Calculated properties

HfN6Ti2Zn3 (C2/m) was studied in LAK, where its computed band gap equals 1.28 eV.
Within r2SCAN, calcium pyrovanadate (Ca2V2O7) (P-1) is found to have a computed band gap of 3.23 eV. In the lab, Ca2V2O7 (P-1) shows a band gap of 2.67 eV (powder, UV-visible absorption edge).